TaCrSr2O6 in P4/mbm by r2SCAN meta-GGA (remark: not the ground state) → magnetization M 0.30 Bohr magnetons per atom
CI2Se4 in Pna21, at 4 GPa by r2SCAN+rVV10 → hole effective mass (harmonic mean over directions) 1.440 m0
C4H6N4O3S2 in P-1, at 2 gigapascals by HISS → calculated smallest valence-to-conduction band gap at the same k-point 4.930 eV
C4H7BrINS2 in Cc, at 6 gigapascals by PET-OMAD-S+D3(BJ) (machine-learned potential) → average volume per atom 10.4 Å³ per atom [expt.: C4H7BrINS2 (Cc) at ambient pressure: volume = 14.56 Å³/atom (293 K, diffraction)]
TiSi2O6 in C2, shear strain of +3.6% between the [001] and [010] directions by rSCAN → calculated energy band gap 4.72 eV
PdLa4PS2 in P2/m by PET-OMat-S (machine-learned potential) → formation energy per atom -1.64 eV atom⁻¹
CoFeTaTi in F-43m by PBEsol+DMFT → long-time d-shell moment in the paramagnet (maximum over sites) 0.601 μ_B, instantaneous d-shell moment (maximum over sites) 1.749 μ_B, quasiparticle mass enhancement 1/Z 1.775
Al5P2Bi3 in Imm2, at the lattice parameters of Al5P2Sb3 by HSE06 hybrid DFT → calculated energy band gap 0.36 eV
ZrSc8N6 in R-3, at 3 gigapascals by DFT (PBEsol) → D(E) averaged from about 0.4 eV below to about 0.4 eV above EF 0.352 states/eV per atom
Co5USi3 in P4/mmm by r2SCAN meta-GGA (remark: doubtful: it relaxed to a cell whose proportions differ from the given one's by over 8%) → D(E) averaged from about 0.2 eV below to about 0.2 eV above EF 0.475 states/eV per atom, spin polarization near the Fermi level -2.84 %, maximum spin magnetic moment on a single atom 2.148 μ_B
Hg2SnMg2S5 in R3m by r2SCAN meta-GGA → average volume per atom 20.4 Å³ per atom
Nb2SeS in Cm, +2% biaxial strain in the (001) plane by AM05 → calculated energy band gap 0.00 eV
Bi2AuNi9 in P4/mmm by DFT (PBEsol) → calculated energy band gap 0.00 eV
In2Ru in P4/mmm by r2SCAN meta-GGA → D(E) averaged from about 0.4 eV below to about 0.4 eV above EF 0.454 states/eV per atom
AlPt2Pd4La2 in C2/m, under uniaxial strain of +2.4% in the [001] direction by r2SCAN meta-GGA → calculated energy band gap 0.00 eV
ordered Cd0.125Hg0.125Zn0.75Te in Cm, under uniaxial strain of +3% in the [010] direction by r2SCAN meta-GGA → CBM effective mass 0.10 m0
BiSbS3 in Cc by DFT (PBEsol) → formation energy per atom -0.26 eV atom⁻¹
ZrTe in P-6m2, +3% uniaxial strain along [1-100] by DFT (PBEsol) → average volume per atom 23.7 Å³ per atom [expt.: unstrained ZrTe (P-6m2): volume = 23.68 Å³/atom (diffraction)]
SrCuO6I in P-31c, -1% biaxial strain in the (0001) plane by r2SCAN meta-GGA → lattice parameter a 5.093 Å, cell length c 10.85 Å, crystallographic density Dx 5.097 g/cc, ⟨dNN⟩ 1.959 Å, smallest first-neighbour distance of strontium 2.527 Å, maximum distance from Sr to its first-shell neighbors 2.527 Å
SnRaLiNaSe4 in I-4 by rSCAN → strong optical absorption onset E_onset at 10 μm⁻¹ 2.921 eV, power reflection coefficient at 589 nm 19.34 %, optical constant n at 589 nm 2.570, extinction coefficient k at 589 nm 0.000, optical constant n at 193 nm 2.001, extinction coefficient k at 193 nm 1.683
IrSrGe3 in I4mm, under uniaxial strain of -0.75% in the [110] direction by MACE-MPA-0 (machine-learned potential) → average volume per atom 20.7 Å³ per atom
Sr3Cd2Sn2 in Immm by PET-MAD-S 1.6 (machine-learned potential) → lowest optical phonon frequency at Γ (imaginary shown as negative) 40.72 cm-1
CoGaF6 in R-3, at 7.5 gigapascals by r2SCAN meta-GGA → lattice parameter a 4.650 Å, cell length c 13.15 Å, crystallographic density Dx 4.907 g/cc, ⟨dNN⟩ 1.882 Å, smallest first-neighbour distance of cobalt 1.890 Å, maximum distance from Co to its first-shell neighbors 1.890 Å
Zn3STe2 in Imm2 by Stillinger-Weber (force field) → K0 84 GPa